{"compound": "ZrMoN", "space_group": "P4/nmm", "method": "PBEsol", "cell volume per atom [Å³/atom]": 13.2}
{"compound": "CdHgSe2", "space_group": "I-42d", "method": "HISS", "cell volume per atom [Å³/atom]": 28.7}
{"compound": "Ca2IrPt3", "space_group": "R-3m", "method": "optB88-vdW", "cell volume per atom [Å³/atom]": 18.8}
{"compound": "Fe2AlV", "space_group": "Cmmm", "method": "r2SCAN", "cell volume per atom [Å³/atom]": 11.4}
{"compound": "KICl2", "space_group": "P63/mmc", "observed": "KICl2 (P21/c): volume = 33.47 Å³/atom (diffraction)", "method": "LDA", "cell volume per atom [Å³/atom]": 36.8}
{"compound": "YGa2", "space_group": "Cmcm", "observed": "YGa2 (P6/mmm): volume = 21.05 Å³/atom (diffraction)", "method": "HSE06", "cell volume per atom [Å³/atom]": 21.4}
{"compound": "PtAg2", "space_group": "I4/mmm", "method": "PBEsol", "cell volume per atom [Å³/atom]": 15.9}
{"compound": "WGe2", "space_group": "P6222", "method": "SevenNet-0 (machine-learned potential)", "cell volume per atom [Å³/atom]": 15.4}
{"compound": "Rb2PbZnF6", "space_group": "Fm-3m", "system": "at 2.5 GPa", "method": "vdW-DF", "cell volume per atom [Å³/atom]": 17.9}
{"compound": "Cu2GaAsSe4", "space_group": "I-42m", "method": "r²SCAN+rVV10", "cell volume per atom [Å³/atom]": 22.8}
{"compound": "Zr2Ga", "space_group": "P63/mmc", "observed": "Zr2Ga (I4/mcm): volume = 20.39 Å³/atom (diffraction)", "method": "PBEsol", "cell volume per atom [Å³/atom]": 19.3}
{"compound": "TiW6", "space_group": "R-3m", "method": "r²SCAN+D3(BJ)-ATM", "cell volume per atom [Å³/atom]": 15.7}
{"compound": "WAl2", "space_group": "Cmcm", "method": "r2SCAN", "cell volume per atom [Å³/atom]": 15.0}
{"compound": "Nb3WSn2", "space_group": "Amm2", "method": "PBEsol", "cell volume per atom [Å³/atom]": 18.2}
{"compound": "GeO2", "space_group": "Pnma", "observed": "GeO2 (P42/mnm): volume = 9.21 Å³/atom (diffraction)", "method": "MS-B86bl", "cell volume per atom [Å³/atom]": 10.4}
{"compound": "Ca4YScSe6", "space_group": "C2/m", "method": "PBEsol", "cell volume per atom [Å³/atom]": 23.6}